Simulation summary

MnCd3Te4 (space group Pmm2) | HSE06 hybrid DFT | computed energy gap 1.93 eV
Co4Fe3Si (space group R-3m) | r2SCAN meta-GGA | computed energy gap 0.00 eV
In3AgSb2Se2 (space group P-4m2) | r2SCAN+rVV10 | computed energy gap 0.00 eV
Os3Co (space group Pmmm) | r2SCAN meta-GGA | computed energy gap 0.00 eV
CdCN2 (space group R-3m) | DD-RSH-CAM with spin-orbit coupling | computed energy gap 4.57 eV
orthorhombic Ta2Bi2CaO9 | G0W0 with spin-orbit coupling | computed energy gap 4.60 eV
Zn2Ge2As3P (space group C2) | HSE06 hybrid DFT | computed energy gap 1.35 eV
elpasolite TmLiCs2Cl6 | HSE06 hybrid DFT (remark: 4f levels left out) | computed energy gap 6.63 eV
InAsSe3 (space group Cmc2_1) | HSE06+D3 | computed energy gap 1.15 eV
VTaC (space group P3m1) | r2SCAN+rVV10 | computed energy gap 0.00 eV
CuBaCl3 (space group Cmcm) | HSE06 hybrid DFT | computed energy gap 3.99 eV
MgAg2GeS4 (space group I-42m) | r2SCAN meta-GGA | computed energy gap 1.31 eV
SnCaF4 (space group P4/mmm) | HSE06 hybrid DFT | computed energy gap 4.54 eV
SnHgSr (space group P6_3mc) | r2SCAN+rVV10 | computed energy gap 0.00 eV
half-Heusler ZrNiSn (space group F-43m) | HSE06 hybrid DFT | computed energy gap 0.58 eV [observed: band gap = 0.46 eV (activation of high-temperature resistivity)]
NbVCo (space group Amm2) | r2SCAN meta-GGA | computed energy gap 0.00 eV
MgHg2Se3 (space group Cc) | HSE06 hybrid DFT | computed energy gap 1.00 eV
PbTiB2O6 (space group R-3) | HSE06 hybrid DFT | computed energy gap 4.09 eV
TiBi2O5 (space group Cmc2_1) | HSE06 hybrid DFT | computed energy gap 3.92 eV
HfYF7 (space group P2_1) | DD-RSH-CAM with spin-orbit coupling | computed energy gap 13.59 eV
Ba3Te2O9 (space group P6_3/mmc) | TASK | computed energy gap 4.12 eV
InScTe3 (space group R3m) | HSE06 hybrid DFT | computed energy gap 1.24 eV
orthorhombic perovskite SnSrO3 (space group Pnma) | an optimally tuned hybrid with spin-orbit coupling | computed energy gap 4.39 eV [observed: optical gap = 4.06 eV (perovskite)]
NiSc (space group Pm-3m) | r2SCAN meta-GGA | computed energy gap 0.00 eV
Cd4OS3 (space group P-43m) | HSE06 hybrid DFT | computed energy gap 1.41 eV
TiLi2TeO6 (space group Pnn2), start: r²SCAN | GW (G0W0 from r2SCAN) | computed energy gap 4.99 eV [observed: band gap = 3.67 eV]
ZnMg5O6 (space group C2/m) | DD-RSH-CAM with spin-orbit coupling | computed energy gap 7.43 eV
CuIrLa (space group Pnma) | r2SCAN meta-GGA | computed energy gap 0.00 eV
ordered AlSb0.25As0.75 (space group P-43m) | DD-r2SCANH with spin-orbit coupling | computed energy gap 1.44 eV
Lu2O2S (space group P-3m1) | r2SCAN meta-GGA | computed energy gap 3.48 eV [observed: band gap = 4.48 eV (powder, diffuse reflectance)]
Sb4O5I2 (space group P2_1/c) | DD-r2SCANH with spin-orbit coupling | computed energy gap 2.78 eV
Sn12Th3Sm (space group P4/mmm) | r2SCAN meta-GGA (remark: 4f levels left out) | computed energy gap 0.00 eV